{"formula": "tetragonal YGa₆AlN₈ (yttrium gallium aluminum nitride)", "sg": "P4̄2m, no. 111", "xc": "DFT (PBEsol)", "volume [Å³/atom]": 12.0}
{"formula": "tetragonal ordered Na₂Se₀.₅S₀.₅", "sg": "P4/mmm, no. 123", "xc": "WC", "volume [Å³/atom]": 24.9}
{"formula": "tetragonal AlN (aluminum nitride)", "sg": "P4₂/mnm, no. 136", "case": "+1.5% uniaxial strain parallel to [110]", "xc": "DFT (r2SCAN)", "volume [Å³/atom]": 10.9, "lab value": "unstrained AlN (P63mc): volume = 10.43 Å³/atom (diffraction)"}
{"formula": "monoclinic HfTa₂TiN₂ (hafnium tantalum titanium nitride)", "sg": "Pm, no. 6", "xc": "HSEsol", "volume [Å³/atom]": 13.1}
{"formula": "cubic intermetallic TaCr₂Mn", "sg": "F4̄3m, no. 216", "case": "biaxially strained by +2.4% in the (111) plane", "xc": "PET-OMat-S (machine-learned potential)", "volume [Å³/atom]": 13.3}
{"formula": "monoclinic TiZrTe₄Br₄", "sg": "C2, no. 5", "xc": "DFT-LDA", "volume [Å³/atom]": 26.8}
{"formula": "cubic intermetallic Pt₇In", "sg": "Fm3̄m, no. 225", "xc": "DFT (PBEsol)", "volume [Å³/atom]": 15.5}
{"formula": "wurtzite CdO", "sg": "P6₃mc, no. 186", "case": "+2% uniaxial strain parallel to [11̄00]", "xc": "SOGGA", "volume [Å³/atom]": 16.1, "lab value": "unstrained CdO (Fm-3m): volume = 12.95 Å³/atom (diffraction)"}
{"formula": "rhombohedral intermetallic Mg₂ZnCu₃", "sg": "R3̄m, no. 166", "xc": "DFT-LDA", "volume [Å³/atom]": 13.8}
{"formula": "monoclinic HgTl₂PbBr₄ (mercury thallium lead bromide)", "sg": "C2/m, no. 12", "case": "biaxially strained by -0.75% in the (010) plane", "xc": "DFT (r2SCAN)", "volume [Å³/atom]": 34.3}
{"formula": "cubic Cr₆AlGe (chromium aluminum germanide)", "sg": "Pm3̄, no. 200", "xc": "DFT (r2SCAN)", "volume [Å³/atom]": 11.8}
{"formula": "rhombohedral Pb₃MgSnTe₅ (lead magnesium tin telluride)", "sg": "R3m, no. 160", "xc": "DFT (r2SCAN)", "volume [Å³/atom]": 32.7}